Simulation summary

double perovskite La2CrFeO6 (space group R-3); r2SCAN; highest spin moment of any atom 4.015 Bohr magnetons
orthorhombic MgCo3O4 (space group Amm2, No. 38); r2SCAN (remark: not the ground state); highest spin moment of any atom 2.642 Bohr magnetons
FePb2TaO6 (space group Fm-3m); revPBE (remark: not the ground state); highest spin moment of any atom 4.009 Bohr magnetons [measured: FePb2TaO6 (alloy, R3m): ordered moment = 3.08 μB (for Fe, 10 K, neutron powder diffraction)]
triclinic BaFe2P2O8 (space group P-1, No. 2), +2.4% strain along [010], no Poisson relaxation; r2SCAN; highest spin moment of any atom 3.653 Bohr magnetons; energy relative to the unstrained structure 3.623 meV/atom; uniaxial tensile stress (negative in compression) 4.379 GPa [measured: unstrained BaFe2P2O8 (R-3): ordered moment = 5 μB (for Fe, powder neutron diffraction)]
orthorhombic MnAlF5 (space group Cmcm, No. 63), ↑↓↑↓ spin stacking of (001) planes; LDA; highest spin moment of any atom 4.881 Bohr magnetons [measured: MnAlF5 (phase not stated): ordered moment = 4.05 μB (for Mn, 1.2 K)]
hexagonal YCoP (space group P6_3/mmc, No. 194); PBE; highest spin moment of any atom 0.210 Bohr magnetons
orthorhombic LiFeHf2O6 (space group Amm2, No. 38); PBEsol (remark: not the ground state); highest spin moment of any atom 3.902 Bohr magnetons
Sr2TiRuO6 (space group P4/mmm); HSE06; highest spin moment of any atom 1.129 Bohr magnetons
rhombohedral KCrS2 (potassium chromium disulfide) (space group R-3m, No. 166), -3.6% equibiaxial strain in (0001); AM05; highest spin moment of any atom 2.719 Bohr magnetons [measured: unstrained KCrS2 (R-3m): ordered moment = 3.04 μB (powder, for Cr, neutron diffraction)]
Ba2LaFeO6 (space group Fm-3m); MS2; highest spin moment of any atom 2.424 Bohr magnetons
tetragonal K3Mn2ZnF9 (space group P4/mmm, No. 123); PBE+U; highest spin moment of any atom 4.670 Bohr magnetons
tetragonal Cr2Co4Ta2Si7 (space group I4/mmm, No. 139); PBE; highest spin moment of any atom 1.280 Bohr magnetons